1. orthorhombic GaAuSeTe (I2$_1$2$_1$2$_1$): LDA crystallographic density D$_x$ 7.558 g cm⁻³, mean nearest-neighbour (NN) spacing 2.517 angstrom, lattice parameter a 5.951 angstrom, unit cell dimension b 5.997 angstrom, length of lattice vector c 11.65 angstrom, mean bond length between the Au site and its 4 nearest neighbours 2.613 angstrom
2. trigonal ReSnS$_3$Se (P3m1): PBE+D3(BJ) crystallographic density D$_x$ 6.560 g cm⁻³, mean nearest-neighbour (NN) spacing 2.520 angstrom, lattice parameter a 3.445 angstrom, length of lattice vector c 23.65 angstrom, mean bond length between the Sn site and its 6 nearest neighbours 2.607 angstrom
3. monoclinic Sn$_9$Pb (C2), at 1 GPa: GGA-PBEsol crystallographic density D$_x$ 7.889 g cm⁻³, mean nearest-neighbour (NN) spacing 3.002 angstrom, minimum distance from Sn to its nearest neighbors 2.975 angstrom, first-shell Sn bond distance (max.) 3.211 angstrom, (V − V$_0$)/V$_0$ -1.776 %
4. alpha-NaOH: GGA-PBEsol crystallographic density D$_x$ 2.112 g cm⁻³, mean nearest-neighbour (NN) spacing 1.427 angstrom, lattice parameter a 3.416 angstrom, unit cell dimension b 10.89 angstrom, length of lattice vector c 3.379 angstrom, minimum pair distance r$_{min}$ around Na sites 2.314 angstrom [experimental value: density = 2.03 g/cm³, a = 3.404 Å (alpha, orthorhombic, 300 K, Cmcm setting, synchrotron powder X-ray diffraction, on the paper's own axes)]
5. orthorhombic Zr$_2$PbBaO$_6$ (Pmm2): r²SCAN crystallographic density D$_x$ 6.995 g cm⁻³, mean nearest-neighbour (NN) spacing 2.188 angstrom, lattice parameter a 4.187 angstrom, unit cell dimension b 8.367 angstrom, length of lattice vector c 4.221 angstrom, mean bond length between the Ba site and its 4 nearest neighbours 2.891 angstrom
6. K2AuBiI6 (Fm-3m): GGA-PBEsol crystallographic density D$_x$ 4.981 g cm⁻³, mean nearest-neighbour (NN) spacing 3.156 angstrom, lattice parameter a 11.84 angstrom, mean bond length between the Au site and its 6 nearest neighbours 2.877 angstrom
7. tetragonal MoNiSr$_2$O$_6$: GGA-PBE (remark: not the ground state) crystallographic density D$_x$ 5.705 g cm⁻³, mean nearest-neighbour (NN) spacing 2.078 angstrom, lattice parameter a 5.571 angstrom, length of lattice vector c 7.986 angstrom, mean bond length between the Mo site and its 6 nearest neighbours 1.930 angstrom [experimental value: a = 5.549, c = 7.896 Å (diffraction)]
8. monoclinic ordered AlP$_{0.25}$As$_{0.5}$Sb$_{0.25}$ (Pm): GGA-PBEsol crystallographic density D$_x$ 3.594 g cm⁻³, mean nearest-neighbour (NN) spacing 2.447 angstrom
9. rhombohedral PdBrI (R3m): rev-vdW-DF2 crystallographic density D$_x$ 6.623 g cm⁻³, mean nearest-neighbour (NN) spacing 2.717 angstrom, lattice parameter a 3.918 angstrom, length of lattice vector c 17.72 angstrom, mean bond length between the Pd site and its 6 nearest neighbours 2.728 angstrom
10. trigonal ScBN$_2$ (P3m1): GGA-PBE crystallographic density D$_x$ 3.372 g cm⁻³, mean nearest-neighbour (NN) spacing 1.698 angstrom, lattice parameter a 3.089 angstrom, length of lattice vector c 4.992 angstrom, mean bond length between the B site and its 4 nearest neighbours 1.760 angstrom
11. trigonal GaIn$_2$P$_3$ (P3m1): GGA-PBE crystallographic density D$_x$ 4.412 g cm⁻³, mean nearest-neighbour (NN) spacing 2.480 angstrom, lattice parameter a 4.110 angstrom, length of lattice vector c 10.09 angstrom, mean bond length between the P site and its 4 nearest neighbours 2.520 angstrom
12. rhombohedral Hf$_3$Ga$_2$C$_4$P (R3m): GGA-PBEsol crystallographic density D$_x$ 9.865 g cm⁻³, mean nearest-neighbour (NN) spacing 2.242 angstrom, lattice parameter a 3.271 angstrom, length of lattice vector c 41.09 angstrom, average distance from the Ga site to its first coordination shell 2.205 angstrom
13. tetragonal SnCdO$_2$ (P4mm): rev-vdW-DF2 crystallographic density D$_x$ 6.272 g cm⁻³, mean nearest-neighbour (NN) spacing 2.224 angstrom, lattice parameter a 3.974 angstrom, length of lattice vector c 4.411 angstrom, mean bond length between the O site and its 4 nearest neighbours 2.228 angstrom
14. rhombohedral LuSc$_2$LaO$_6$ (R32): GGA-PBE crystallographic density D$_x$ 6.377 g cm⁻³, mean nearest-neighbour (NN) spacing 2.127 angstrom, lattice parameter a 5.702 angstrom, length of lattice vector c 13.87 angstrom, mean bond length between the Lu site and its 3 nearest neighbours 2.145 angstrom
15. cubic Cs$_2$TeBrF$_6$ (Fm$\bar{3}$m): r²SCAN crystallographic density D$_x$ 3.952 g cm⁻³, mean nearest-neighbour (NN) spacing 2.412 angstrom, lattice parameter a 9.956 angstrom, mean bond length between the Te site and its 6 nearest neighbours 2.005 angstrom
16. TaWMoP3 (P-6m2), P-6m2 order with 0% unlike pairs: GGA-PBEsol crystallographic density D$_x$ 10.50 g cm⁻³, mean nearest-neighbour (NN) spacing 2.462 angstrom, lattice parameter a 3.233 angstrom, length of lattice vector c 19.35 angstrom
17. cubic ordered Hf$_{0.25}$Zr$_{0.75}$S$_2$ (P$\bar{4}$3m): r²SCAN crystallographic density D$_x$ 4.766 g cm⁻³, mean nearest-neighbour (NN) spacing 2.533 angstrom, lattice parameter a 6.274 angstrom, mean bond length between the S site and its 10 nearest neighbours 3.009 angstrom
18. orthorhombic ordered Sn$_{0.25}$Si$_{0.75}$O$_2$ (Cmmm): GGA-PBEsol crystallographic density D$_x$ 5.166 g cm⁻³, mean nearest-neighbour (NN) spacing 1.808 angstrom, lattice parameter a 6.038 angstrom, unit cell dimension b 6.221 angstrom, length of lattice vector c 5.664 angstrom, mean bond length between the Sn site and its 6 nearest neighbours 2.006 angstrom
19. rhombohedral Ga$_3$ScO$_6$ (R3): GGA-PBE crystallographic density D$_x$ 5.523 g cm⁻³, mean nearest-neighbour (NN) spacing 1.964 angstrom, lattice parameter a 5.133 angstrom, length of lattice vector c 13.84 angstrom, mean bond length between the Sc site and its 6 nearest neighbours 2.125 angstrom
20. TiSi2O6 (C2): r²SCAN crystallographic density D$_x$ 2.574 g cm⁻³, mean nearest-neighbour (NN) spacing 1.640 angstrom, lattice parameter a 9.331 angstrom, unit cell dimension b 4.910 angstrom, length of lattice vector c 5.636 angstrom, lattice angle β of the conventional cell 91.10 degrees
21. tetragonal ZrSrO$_3$ (P4/mbm): GGA-PBEsol crystallographic density D$_x$ 5.484 g cm⁻³, mean nearest-neighbour (NN) spacing 2.188 angstrom, lattice parameter a 5.740 angstrom, length of lattice vector c 4.169 angstrom, mean bond length between the Zr site and its 6 nearest neighbours 2.085 angstrom [experimental value: ZrSrO3 (Pnma): density = 5.48 g/cm³]
22. tetragonal AlScLa$_2$O$_6$ (P4/mmm): GGA-PBE crystallographic density D$_x$ 6.044 g cm⁻³, mean nearest-neighbour (NN) spacing 2.087 angstrom, lattice parameter a 5.541 angstrom, length of lattice vector c 3.989 angstrom, mean bond length between the Sc site and its 6 nearest neighbours 2.031 angstrom
23. tetragonal Al$_2$YLaO$_6$ (P4/mmm): r²SCAN crystallographic density D$_x$ 6.028 g cm⁻³, mean nearest-neighbour (NN) spacing 2.010 angstrom, lattice parameter a 3.733 angstrom, length of lattice vector c 7.466 angstrom, mean bond length between the Al site and its 6 nearest neighbours 1.867 angstrom
24. orthorhombic VZrHf$_2$O$_8$ (Pmm2): GGA-PBE crystallographic density D$_x$ 7.966 g cm⁻³, mean nearest-neighbour (NN) spacing 2.029 angstrom, lattice parameter a 3.543 angstrom, unit cell dimension b 3.547 angstrom, length of lattice vector c 10.40 angstrom, mean bond length between the V site and its 4 nearest neighbours 1.986 angstrom